Q: What does r²SCAN+rVV10 give for InSnCrF6 in P3 (remark: doubtful)?
A: The cell volume per atom is 15.2 Å³/atom.

Q: What does DFT-PBEsol give for TiNi2SiGe in Fmm2?
A: The cell volume per atom is 13.2 Å³/atom.

Experiment gives KAgF3 (Cmmm) a volume of 16.10 Å³/atom (diffraction).
Task: estimate the DFT-r2SCAN result for KAgF3 in Pm-3m.
Answer: cell volume per atom 16.1 Å³/atom

In experiments on SeO3 (P-421c), the volume is 15.32 Å³/atom (diffraction).
Task: estimate the DFT-PBEsol result for SeO3 in R-3c.
Answer: cell volume per atom 9.7 Å³/atom

Task: estimate the DFT-HSE06 result for LiIn2BiS2 in I-4m2.
Answer: cell volume per atom 27.3 Å³/atom

Task: estimate the PBEsol+D3(BJ) result for KMgSbBr4Cl2 in C2 (remark: doubtful: it relaxed to a cell whose proportions differ from the given one's by over 8%).
Answer: cell volume per atom 29.3 Å³/atom

As measured, Ni3B (Pnma) has a volume of 9.48 Å³/atom (293 K, diffraction).
Q: What does DFT-PBEsol give for Ni3B in I-42m?
A: The cell volume per atom is 9.0 Å³/atom.

Q: What does DFT-r2SCAN give for Zr2VN2 in C2/m?
A: The cell volume per atom is 12.9 Å³/atom.

Task: estimate the DFT-r2SCAN result for TiNbNi2Zn2 in P-3m1.
Answer: cell volume per atom 13.4 Å³/atom

Q: What does DFT-HSE06 give for Mg5STe3Se in Cm?
A: The cell volume per atom is 29.6 Å³/atom.

Task: estimate the MACE-MPA-0 (machine-learned potential) result for InGeBr3 in R-3 (remark: doubtful: it relaxed to a cell whose proportions differ from the given one's by over 8%).
Answer: cell volume per atom 42.5 Å³/atom

Q: What does vdW-DF2 give for FrCuF3 in I4/mcm?
A: The cell volume per atom is 19.0 Å³/atom.

Q: What does mBEEF give for Cd2Hg3Se2S3 in Cm?
A: The cell volume per atom is 27.4 Å³/atom.

Task: estimate the TM result for Al6N4AsP in Cm.
Answer: cell volume per atom 13.1 Å³/atom

Task: estimate the DFT (LDA) result for SnGe in Pmma.
Answer: cell volume per atom 27.3 Å³/atom

Task: estimate the PET-OMAD-S (machine-learned potential) result for BaAgZn2 in R3m.
Answer: cell volume per atom 24.6 Å³/atom

Task: estimate the DFT-PBEsol result for Ca3Pd2Au in Cmmm.
Answer: cell volume per atom 21.5 Å³/atom

Task: estimate the PET-MAD-S 1.6 (machine-learned potential) result for NbCoP in Pnma.
Answer: cell volume per atom 12.7 Å³/atom

Task: estimate the DFT-PBEsol result for IrSbTe in Pca21.
Answer: cell volume per atom 21.9 Å³/atom

Q: What does r²SCAN+SOC give for MgLaSn in I4/mmm?
A: The cell volume per atom is 29.0 Å³/atom.

Task: estimate the DFT (LDA) result for CrSeBr in P3m1.
Answer: cell volume per atom 21.2 Å³/atom

Task: estimate the MACE-MPA-0 (machine-learned potential) result for MoTlO4 in Cmmm.
Answer: cell volume per atom 13.5 Å³/atom

Q: What does PET-OMat-S (machine-learned potential) give for Sc2NiAg in P4/mmm?
A: The cell volume per atom is 18.1 Å³/atom.

Task: estimate the PBEsol+D3 result for Sb4SiSe4S4 in Imm2.
Answer: cell volume per atom 26.0 Å³/atom

Q: What does DFT-PBEsol give for TiNb2C in P63/mmc?
A: The cell volume per atom is 14.7 Å³/atom.

Task: estimate the TM result for RbAgC2 in P4/mmm.
Answer: cell volume per atom 25.9 Å³/atom

Q: What does DFT-PBEsol give for K3InBr4 in I4/mmm?
A: The cell volume per atom is 34.9 Å³/atom.

Q: What does DFT-r2SCAN give for La2Lu2Co2Sn5 in Cm?
A: The cell volume per atom is 24.2 Å³/atom.

Task: estimate the r²SCAN+D3(BJ) result for Cs2CaCd2S4 in C2/m.
Answer: cell volume per atom 28.6 Å³/atom

Q: What does rev-vdW-DF2 give for Bi3SbAs4Se4 in Cm?
A: The cell volume per atom is 27.6 Å³/atom.

Task: estimate the DFT-r2SCAN result for InAl4P5 in I-4.
Answer: cell volume per atom 21.5 Å³/atom

Task: estimate the DFT-r2SCAN result for La3Y2Bi4Sb in Imm2.
Answer: cell volume per atom 34.4 Å³/atom